At the SOGGA level, tetragonal PbTa₂O₆ in P4/mmm (remark: without LO-TO splitting) shows a highest-frequency Γ mode without LO–TO splitting of 884 cm-1. According to PBEsol, tetragonal Mg₂YRu₂ in I4/mmm has an atomic volume of 19 Å³ per atom. According to PBEsol, monoclinic Li₂CdSnTeSe₃ in Cm has a theoretical energy band gap of 0.9 eV. According to HSE06, trigonal CaMg₅P₄ in P3̄m1 has an atomic volume of 20 Å³ per atom. Measurements on ZnTe (F-43m) find a band gap of 2.26 eV (bulk). At the HSE06 level, cubic ZnTe in F4̄3m shows a theoretical energy band gap of 2.2 eV. According to r²SCAN+SOC, ZrAuHg4 in P6/mmm has an atomic volume of 21 Å³ per atom. At the PBEsol level, rhombohedral Lu₂BiTe in R3̄m shows a crystallographic density Dx of 10.31 g/cm^3, an average nearest-neighbor distance of 3.022 Å, a cell length a of 4.285 Å, a c-axis lattice parameter of 20.85 Å and a mean distance d_avg of the 6 nearest atoms from the Lu site of 3.023 Å. According to MS-B86bl, tetragonal Au₂AgZn in P4/mmm (at 12 GPa) has a DOS near EF (about ±0.2 eV) of 0.257 states/eV per atom and a mean Fermi speed of 12.17 10⁵ m/s. According to r2SCAN, orthorhombic VCo in Cmmm has a crystallographic density Dx of 7.995 g/cm^3, an average nearest-neighbor distance of 2.503 Å and an average distance from Co to its 12 nearest neighbors of 2.529 Å. As measured, unstrained MnPd2In (Fm-3m) has an ordered moment of 4.3 μB (powder, for Mn, neutron diffraction). According to HSE06, cubic MnPd₂In in Fm3̄m (+1.5% biaxial strain in the (001) plane) has a DOS near EF (about ±0.2 eV) of 0.342 states/eV per atom, a spin polarization ratio near the Fermi energy of -13.62 %, a max. atomic spin moment ms of 4.533 μB, an E_strain of 0.746 meV per atom and an average in-plane stress (tensile positive) of 0.878 GPa. According to r2SCAN, rhombohedral In₅Al₂Sb₇ in R3m has a crystallographic density Dx of 5.243 g/cm^3, an average nearest-neighbor distance of 2.763 Å, a cell length a of 4.559 Å, a c-axis lattice parameter of 78.15 Å and a mean distance d_avg of the 4 nearest atoms from the Sb site of 2.792 Å. According to SCAN+rVV10, cubic GdNi₄In in F4̄3m has a DOS near EF (about ±0.2 eV) of 0.655 states/eV per atom, a spin polarization ratio near the Fermi energy of 16.25 % and a max. atomic spin moment ms of 6.937 μB. According to AM05, orthorhombic MoCo₃ in Pmmn has a DOS near EF (about ±0.2 eV) of 0.955 states/eV per atom, a spin polarization ratio near the Fermi energy of -12.02 % and a max. atomic spin moment ms of 0.626 μB. According to HSE06, LaCa4Mg in P4/mmm (on the lattice of SrCa4Mg) has a DOS near EF (about ±0.2 eV) of 1.140 states/eV per atom. At the HSE06 level, rhombohedral RbCd₂BO₃Cl₂ in R32 shows a me* of 0.52 mₑ. At the r2SCAN level, PdNiSi in P42/mmc shows a frequency of the lowest Γ-point optical mode (negative values denote imaginary frequencies) of 132.9 cm-1, a phonon resistivity ρph perpendicular to c at T = 300 K of 7.891 μΩ·cm, a c-axis ρe-ph at 300 K of 5.167 μΩ·cm, an electron-phonon coupling strength λ of 0.233 and a conduction-electron mean free path at 300 K of 19.01 nm.